Computed values

At the r2SCAN+rVV10 level, ordered PbTe0.8Se0.2 (I4/mmm) shows a bulk modulus B of 46 GPa.
At the DFT (r2SCAN) level, Al6TiLi (P4/mmm) shows a bulk modulus B of 94 GPa.
According to DFT (r2SCAN), PtLa8Ge5 (I-4) has a bulk modulus B of 52 GPa.
At the DFT (r2SCAN) level, Mg3Al (Pm-3m) shows a bulk modulus B of 48 GPa.
According to DFT (r2SCAN), NbTi5C3 (C2/m) has a bulk modulus B of 202 GPa.
At the DFT (r2SCAN) level, L12 TiAl3 (Pm-3m) shows a bulk modulus B of 116 GPa. As measured, TiAl3 (I4/mmm) has a bulk modulus of 97 GPa (ultrasonic pulse echo).
According to r2SCAN+rVV10, Sb10Se3 (R-3m) has a bulk modulus B of 38 GPa.
At the DFT (r2SCAN) level, TaTiC2 (I41/amd) shows a bulk modulus B of 303 GPa.
At the r2SCAN+rVV10 level, BaGe2 (Pnma) shows a bulk modulus B of 34 GPa.
According to r2SCAN+rVV10, ordered Ta0.5Nb0.5Te2 (P1) has a bulk modulus B of 41 GPa.
At the DFT (r2SCAN) level, NbInO3 (Fd-3m) shows a bulk modulus B of 129 GPa.
At the DFT (r2SCAN) level, PdNa3 (Fm-3m) shows a bulk modulus B of 22 GPa.
According to DFT (r2SCAN), Ba3Sb2O8 (R-3m) has a bulk modulus B of 73 GPa.
According to r2SCAN+rVV10, CaO3 (Aea2) has a bulk modulus B of 85 GPa.
At the DFT (r2SCAN) level, cubic Y3KF10 shows a bulk modulus B of 94 GPa.
According to DFT (r2SCAN), Al3CuPr (I4mm) has a bulk modulus B of 89 GPa.
According to DFT (r2SCAN), Rh2Si (Pnma) has a bulk modulus B of 242 GPa.
According to DFT (r2SCAN), W2N3 (Cm) has a bulk modulus B of 287 GPa.
According to DFT (r2SCAN), TiTe (P63/mmc) has a bulk modulus B of 59 GPa.
According to DFT (r2SCAN), Zr6N5 (C2/m) has a bulk modulus B of 226 GPa.
At the DFT (r2SCAN) level, BaAs2P (C2/m) shows a bulk modulus B of 42 GPa.
At the DFT (r2SCAN) level, TaTi2C2 (C2/c) shows a bulk modulus B of 202 GPa.
At the DFT (r2SCAN) level, rock-salt YN (Fm-3m) shows a bulk modulus B of 170 GPa.
According to DFT (r2SCAN), Al5Cu2Ac (Immm) has a bulk modulus B of 91 GPa.